normal spinel Li2ZnCl4: theory against experiment

### Highest zone-center phonon (calculated without LO-TO splitting)
| source | value | notes |
|---|---|---|
| lab | 291 cm⁻¹ | powder, FT-Raman spectroscopy |
| r²SCAN | 363 cm⁻¹ | calculated |

### Lattice constant a
| source | value | notes |
|---|---|---|
| lab | 10.346 Å | diffraction |
| GGA-PBEsol | 10.24 Å | calculated |

### Volume
| source | value | notes |
|---|---|---|
| lab | 19.77 Å³/atom | diffraction |
| GGA-PBE | 20.21 Å³/atom | calculated |
| r2SCAN+rVV10 | 19.22 Å³/atom | calculated |
| SevenNet-l3i5 (machine-learned potential) | 20.38 Å³/atom | calculated |
| r²SCAN | 19.61 Å³/atom | calculated |
| PBE+D3 | 19.52 Å³/atom | calculated |
| GGA-PBEsol | 19.2 Å³/atom | calculated |